First-principles data

compound  symmetry  case  method  remark  calculated smallest direct gap [eV]  expt.
(11-20)-oriented CdPbTe2 surface  #166  9.0 Å slab  r2SCAN+rVV10  -  1.275  -
Hf2ZrS4Te2  C2/m  -  HSE06@PBE  -  1.584  -
(100)-oriented PbFCl-type BaFI surface  -  13.8 Å slab  GGA-PBEsol  -  3.752  -
InGa2AlSb4  R3m  (11-20) surface, 11.0 Å film  GGA-PBE  -  0.616  -
YAlO3  R-3c  (11-20) surface, 10.6 Å film  HSE06@PBE  -  5.660  -
As2S3  #14  two-dimensional structure, layer count 2  HSE06@PBE  -  2.792  bulk As2S3 (phase not stated): smallest direct gap 2.9 eV (single crystal, optical absorption and reflectivity)
CsCdBr3  P63/mmc  (10-10) surface, 6.6 Å film  RPBE  -  3.344  bulk CsCdBr3 (P63/mmc): optical gap 4.1 eV (experimental value quoted from earlier work)
FHfN  #31  -  HSEsol  -  3.802  -
GeSb2Se2Te2  #160  two-dimensional structure, layer count 2  HSE  doubtful: the gap is so narrow that the bands may be crossed or inverted  0.208  -
(110)-oriented ordered Rb0.5K0.5Cl surface  #123  13.1 Å slab  HSE06@PBE  -  6.006  -
(100)-oriented Se2Sn3Te surface  #71  4.4 Å slab  HSE  -  1.439  -
SiO2  Pna21  (100) surface, 5.1 Å film  HSE06@PBE  -  7.506  bulk SiO2 (P42/mnm): optical gap 8.75 eV (single crystal, 290 K, optical absorption threshold)
TiSi3C4  P3m1  (11-20) surface, 6.3 Å film  HSE  -  1.980  -
(001)-oriented B1 OZn surface  -  13.0 Å slab  HSE06@PBE  -  3.402  bulk OZn (P63mc): band gap 3.37 eV (300 K)
GaIn2P3  #119  -  HSE06@PBE  -  1.610  -
ordered Mg0.5Zn0.5Br2  #12  two-dimensional structure, layer count 2  HSE06@PBE  -  4.749  -
PbBr2  Cmce  sheet, 1 layer  r2SCAN+rVV10  -  3.609  bulk PbBr2 (Pnma): band gap 4.1 eV (8 K, two-photon excitation spectroscopy)
(001)-oriented ordered Ge0.4Si0.6 surface  #12  hydrogen-terminated film, 10.6 Å thick  LDA  -  1.073  -
HfZr2S6  C2/m  sheet, 2 layers  HSE06@PBE  -  2.205  -
In3GaN4  Cm  -  SCAN  -  0.272  -
(11-20)-oriented PbSSeSn surface  #160  6.4 Å slab  HSE  -  1.247  -
(11-20)-oriented ordered Ge0.75Si0.25 surface  #160  hydrogen-terminated film, 9.8 Å thick  HSE06@PBE  -  1.605  -
rutile TiO2  P42/mnm  (110) surface, 13.0 Å film  HSE  -  3.633  bulk TiO2 (rutile, P42/mnm): smallest direct gap 3.2 eV
ordered KSnAs0.5Sb0.5  #156  -  PBE0@PBE  -  0.877  -